DFT results

Crystal & Symmetry & Case & Method & Remark & Result & lab value \\
\hline
RbCdP & P6₃/mmc, No. 194 & - & DFT-r2SCAN & - & calculated lowest direct band-gap energy E_dir 0.623 eV & - \\
YKSe₂ & P-3m1, No. 164 & on the lattice of YAgSe2 & DFT-PBEsol & - & calculated lowest direct band-gap energy E_dir 2.141 eV & - \\
rhombohedral Sb₂Te₃ & - & - & WC & doubtful: the gap is so narrow that the bands may be crossed or inverted & calculated lowest direct band-gap energy E_dir 0.092 eV & - \\
ordered Sn₀.₂Si₀.₃Ge₀.₅ & R3m, No. 160 & +1.5% shear strain between [0001] and [1-100] & r²SCAN+rVV10 & doubtful: the gap is so narrow that the bands may be crossed or inverted & calculated lowest direct band-gap energy E_dir 0.037 eV & - \\
AgAl₃As₂Te₂ & P-4m2, No. 115 & -0.8% biaxial strain in the (100) plane & DD-RSH-CAM & - & calculated lowest direct band-gap energy E_dir 1.763 eV & - \\
Na₄BaP₂ & R-3m, No. 166 & - & GW (G₀W₀@HSE06) & - & calculated lowest direct band-gap energy E_dir 1.725 eV & - \\
ordered In₀.₅Al₀.₅N & P3m1, No. 156 & - & DFT (LDA) & - & calculated lowest direct band-gap energy E_dir 0.995 eV & In0.5Al0.5N (alloy, wurtzite, P63mc): optical gap = 2.56 eV (film, sputtered on sapphire, degenerate n-type 10^20-10^21 cm-3, Burstein-Moss shifted) \\
ZrP₂O₆F₂ & P-3m1, No. 164 & +1% biaxial strain in the (0001) plane & DFT-PBEsol & - & calculated lowest direct band-gap energy E_dir 4.084 eV & - \\
SiBiSe₃ & P-31m, No. 162 & - & TASK & - & calculated lowest direct band-gap energy E_dir 1.841 eV & - \\
ordered Ba₀.₅Sr₀.₅CaOS & P3m1, No. 156 & - & TASK & - & calculated lowest direct band-gap energy E_dir 5.311 eV & - \\
Ba3SrTa2O9 & P-3m1 & - & DD-r²SCANH & - & calculated lowest direct band-gap energy E_dir 6.114 eV & - \\
ordered Mg₀.₆Cd₀.₄O & Immm, No. 71 & - & revTPSS & - & calculated lowest direct band-gap energy E_dir 1.874 eV & - \\
PbMg₃SeTe₃ & Pmm2, No. 25 & - & DFT-HSE06 & - & calculated lowest direct band-gap energy E_dir 2.488 eV; mh* (harmonic average over directions) 0.711 m_0 & - \\
ordered Mg₀.₅Cd₀.₂₅Zn₀.₂₅Se & P-42m, No. 111 & on the lattice of Mg2CdZnS4 & DFT-PBEsol & - & calculated lowest direct band-gap energy E_dir 2.102 eV & - \\
Li2CaCl2Br2 & Cmmm & - & PBEsol+D3(BJ) & - & calculated lowest direct band-gap energy E_dir 4.513 eV & - \\
AgCuGa₂O₄ & P-6m2, No. 187 & -3.6% biaxial strain in the (0001) plane, other dimensions held & r²SCANh & - & calculated lowest direct band-gap energy E_dir 2.851 eV & - \\
Ba₂CaS₃ & P-3m1, No. 164 & - & DFT-HSE06 & - & calculated lowest direct band-gap energy E_dir 3.445 eV & - \\
GaAl₂P₂N & Imm2, No. 44 & - & DFT-r2SCAN & - & calculated lowest direct band-gap energy E_dir 1.204 eV & - \\
chalcopyrite MgGeAs₂ & - & - & DFT (LDA) & - & calculated lowest direct band-gap energy E_dir 0.590 eV & - \\
SrGaAlS₄ & P4/nbm, No. 125 & - & DD-r²SCANH & - & calculated lowest direct band-gap energy E_dir 4.930 eV & - \\
Sr2AuO2Cl & R-3m & - & DFT-r2SCAN & - & calculated lowest direct band-gap energy E_dir 2.973 eV & - \\
LiScNiGe & F-43m, No. 216 & - & DFT-HSE06 & - & calculated lowest direct band-gap energy E_dir 1.315 eV; mh* (harmonic average over directions) 0.293 m_0 & - \\
ordered Cs₀.₅RbK₀.₅S & P-4m2, No. 115 & - & DSH & - & calculated lowest direct band-gap energy E_dir 4.437 eV & - \\
SrCuSF & P4/nmm, No. 129 & - & PBE0 & - & calculated lowest direct band-gap energy E_dir 3.611 eV & band gap = 3.1 eV \\